Compound; Symmetry; System; Method; Result; measured
(110) Ti₂CN surface; P4/mmm; 8.6 Å film; PBE; computed band gap 0.00 eV; -
MgCdZn₂O₄; Amm2; -; PBE+D3(BJ); "hole mass (harmonic mean over directions) 0.526 m_e; energy of mixing from MgZnO2 and CdZnO2 in the Cmmm structure 16.62 meV/atom"; -
alpha-Ge₃N₄; -; -; SCAN; "computed widest gap near the Fermi level 2.699 eV; computed gap between filled and empty levels 2.699 eV"; -
In₃PAs₂; P3m1; -; HSE06; computed smallest direct gap 0.746 eV; In3PAs2 (alloy, F-43m): band gap 0.7 eV (0 K, transmission edge and photoluminescence)
CdHgSSe; P3m1; -; PBE; volume 28.3 Å³/atom; -
polar orthorhombic ZrO₂; -; neutral oxygen interstitial, 24-atom cell, Zr-rich; PBEsol; formation energy 6.78 eV; -
Sc₃InAlN₅; R3m; mercury incorporated on the aluminum sublattice, 1 in 4; r2SCAN; largest spin moment on one atom 0.121 μB; -
Bi₂O₂Te; I4/mmm; phosphorus incorporated on the oxygen sublattice, 5.56% P; PBEsol; "lattice constant a 4.001 Å; lattice constant c 12.80 Å; mean distance from the doped site to its 4 nearest neighbours 2.589 Å; change in volume per atom 3.085 %"; -